YAuSn (P63mc, #186) / PET-OMat-S (machine-learned potential) / average volume per atom: 23.9 A^3/atom; vs experimental value: volume = 22.87 Å³/atom (diffraction)